Calculated properties

* Zr₂SiN (R3̄m): PET-OMAD-S (machine-learned potential) polycrystalline shear modulus in the Voigt-Reuss-Hill approximation 58.90 GPa, Young's modulus (Voigt–Reuss–Hill average) 157.4 GPa, C11 242.5 GPa, C12 101.8 GPa, C13 123.4 GPa, C33 261.0 GPa
* YO₂ (Immm), same cell size and shape as LaO₂: SOGGA11-X computed lowest direct bandgap 6.743 eV
* Cu₂Al₂SeS₃ (Pm): DD-r2SCANH computed band gap 4.61 eV
* AgCuF₆ (R3̄), under biaxial strain of +2.4% in the (112̄0) plane, other dimensions fixed: DFT-PBEsol (remark: doubtful: two programs disagree under PBEsol) E_strained − E_unstrained 4.081 meV/atom
* LaPtNiSi (R3m), same cell size and shape as LaPtNiAl: HISS+SOC computed band gap 0.00 eV
* 1T-vanadium(IV) sulfide, +2.4% uniaxial strain parallel to [112̄0]: DFT (LDA) density of states N(E) averaged over approximately EF ± 0.2 eV 0.702 states/eV per atom, mean carrier speed at the Fermi energy 3.328 10⁵ m/s, largest single-site spin moment (m_max) 0.000 μ_B, spin polarization near EF 2.63 %
* Al₄PAs₃ (Pm): DFT-r2SCAN volume 22.2 A^3/atom
* NiAlP (F4̄3m): DFT-r2SCAN formation energy from the elements -0.57 eV/atom
* rhombohedral lithium metaniobate (R3c): WC (remark: without LO-TO splitting) maximum zone-center phonon frequency (no LO-TO splitting) 874 cm-1; vs lab value: LiNbO3 (R-3): highest zone-centre phonon = 738 cm⁻¹ (powder, Raman scattering)
* Mg₄Bi₂AsPO₁₂ (Amm2): PBEsol+D3(BJ) electron effective mass 0.75 m_e
* Ba₂GaO₃Cl (P4/nmm): BEEF-vdW volume 18.6 A^3/atom
* HfTi₃Si₂C₆ (P3m1), (0001) plane strained biaxially by +1.5%: LDA (VWN) computed lowest direct bandgap 0.955 eV